Simulation summary

Compound; Symmetry; System; Method; Remark; Result; lab value
NiNbP₂; Pnma; -; DFT-r2SCAN; -; net magnetic moment μ 0.00 μ_B/atom; -
SnRb₄O₄; P-1; -; TASK; -; excess of the minimum direct energy gap over E_g (DFT, TASK functional) 0.06 eV; -
Au₃Rb₃As₂; R-3m; -; PBEsol, with HSE06's band energies; -; "ρ_acoustic/ρ_total for holes, to the nearest 5% 5 %; hole momentum relaxation time 4 fs; mobility of holes in the c direction for tetragonal, trigonal or hexagonal symmetry 11 cm²/(V s); full-matrix-element hole mobility along the axis where it is largest 11 cm²/(V s); abs(S) at n_h = 10¹⁸ cm⁻³ (same model) 580 μV/K; hole density-of-states effective mass (HSE06 bands) 2.94 m_e"; -
Nb2PS10; P21212; -; DD-r²SCANH with spin-orbit coupling; -; difference between the lowest direct and fundamental band gaps (E_dir − E_g) in DD-r2SCANH 0.06 eV; -
Mg2AsN3; Cmc21; -; r²SCAN+rVV10; -; computed energy gap 3.26 eV; -
VMg₂O₃; I4/mmm; temperature: 300; r²SCAN+U; without scattering by spins; "largest eigenvalue of κ_lat (r2SCAN+U, phonon BTE, T = 300 K) 40.36 W/mK; directionally averaged isotopically pure lattice thermal conductivity κ_lat at 300 K from the Boltzmann transport equation with r²SCAN+U 36.12 W/mK; κ_ph,a (300 K, r2SCAN+U BTE) 40.36 W/mK; κ_lat,b (300 K, BTE, r²SCAN+U) 40.36 W/mK; κ_ph ∥ c (300 K, BTE, r2SCAN with Hubbard U) 23.08 W/mK"; -
Al₆Cd₄O₁₃; I-43m; -; r²SCAN+rVV10; -; ΔE_f -2.58 eV atom⁻¹; -
Dy2Cr2C3; C2/m; -; DFT-r2SCAN; -; ΔE_f -0.37 eV atom⁻¹; -
chalcopyrite-ordered GaSb₀.₅As₀.₅; -; gap: HSE06, wavelength: 589, thickness: 500; an independent-particle absorption spectrum (r²SCAN, shifted to HSE06's gap); -; "computed energy of the absorption threshold above the fundamental gap 0.10 eV; index of refraction at 589 nm 4.21; Δn at 589 nm 0.020"; -
tetragonal Fe₃B; I-4; -; DFT-r2SCAN; -; "density 7.50 g/cc; formation energy with respect to competing phases 38 meV atom⁻¹; energy of cohesion 5.19 eV atom⁻¹; D(E_F) 0.50 per eV per atom"; density 7.3 g/cm³ (tetragonal, theoretical density)
Ga₂CaP₂; P6₃/mmc; -; DFT-r2SCAN; -; cell volume per atom 20.9 Å³ per atom; -
Ti; Fm-3m; -; DFT-r2SCAN; -; cell volume per atom 17.6 Å³ per atom; Ti (P63/mmc): volume 17.66 Å³/atom (diffraction)